Simulation summary

| Compound | Symmetry | System | Method | Remark | Result | lab value |
|---|---|---|---|---|---|---|
| ZnGeN2 (zinc germanium nitride) | P3m1 | - | GGA-PBE | - | atomic volume 12.0 Å^3/atom | ZnGeN2 (Pna21): volume = 11.40 Å³/atom (diffraction) |
| Hf3Mo3C2N4 | P3m1 | - | r²SCAN | - | atomic volume 11.2 Å^3/atom | - |
| InAl2P2As | P3m1 | - | DFT-LDA | - | calculated direct band gap 1.088 eV | - |
| MoNbS4 | P-6m2 | +1.2% biaxial strain in the (0001) plane | RPBE | - | average DOS within approximately ±0.2 eV of the Fermi level 0.443 states/eV per atom | - |
| Ag7In3 | P3m1 | -2.25% biaxial strain in the (0001) plane | DFT-LDA | doubtful | elastic strain energy 11.49 meV/atom | - |
| rock-salt AgCl | Fm-3m | -1.5% uniaxial strain along [110] | GFN1-xTB (tight binding) | - | me* 0.74 m₀ | unstrained AgCl (Fm-3m): electron mass = 0.431 m_e (polaron mass, low temperature, cyclotron resonance) |
| NaPdPSe4 | I4/mcm | - | GGA-PBEsol | - | me* 0.40 m₀ | - |
| Tl2LiInCl6 | P-3m1 | under uniaxial strain of +2% in the [0001] direction, other dimensions fixed | HSE06@PBE | - | calculated direct band gap 4.921 eV | - |
| Ba2AlTaO6 | P4/mmm | -2% biaxial strain in the (100) plane | vdW-DF-C09 | - | me* 0.40 m₀ | - |
| laurite (ruthenium disulfide) | - | initial structure: P1 | r²SCAN+rVV10 | - | calculated direct band gap 1.115 eV | smallest direct gap = 1.85 eV |
| cubic cesium lead fluoride | - | - | PET-OMAD-S+D3(BJ) (machine-learned potential) | - | longitudinal sound speed in the polycrystalline material 3.381 km s⁻¹; transverse sound velocity vt of the polycrystalline aggregate 1.694 km s⁻¹; Debye temperature (elastic) 202.5 K | - |
| cubic perovskite YAlO3 | Pm-3m | - | PW91 | - | hole effective mass (harmonic mean over directions) 0.756 m₀ | - |
| InGaS3 | C2/m | -0.5% biaxial strain in the (001) plane | r²SCAN | - | elastic strain energy 0.566 meV/atom; mean in-plane normal stress in the tension-positive convention -0.729 GPa | - |
| CrVO4 (chromium vanadate) | Cmmm | uniaxial strain ε = -1% along [001] | GGA-PBE | - | average DOS within approximately ±0.2 eV of the Fermi level 0.355 states/eV per atom; spin polarisation near the Fermi level 96.34 %; largest local magnetic moment (spin contribution) 2.302 μB; elastic strain energy 1.176 meV/atom; axial stress under uniaxial loading (tensile positive) -3.615 GPa | unstrained CrVO4 (CrVO4 type, Cmcm): ordered moment = 2.1 μB (for Cr, neutron diffraction) |
| ordered Hf0.5Zr0.5SiO4 | I-4m2 | pressurized to 10 GPa | PET-MAD-S 1.6 (machine-learned potential) | - | atomic volume 10.4 Å^3/atom | - |
| FeMnCdPb | P4mm | pressurized to 3 GPa | WC | - | average DOS within approximately ±0.2 eV of the Fermi level 0.868 states/eV per atom; Fermi-surface average of vF 2.717 10⁵ m/s; spin polarisation near the Fermi level -57.82 %; largest local magnetic moment (spin contribution) 3.466 μB | - |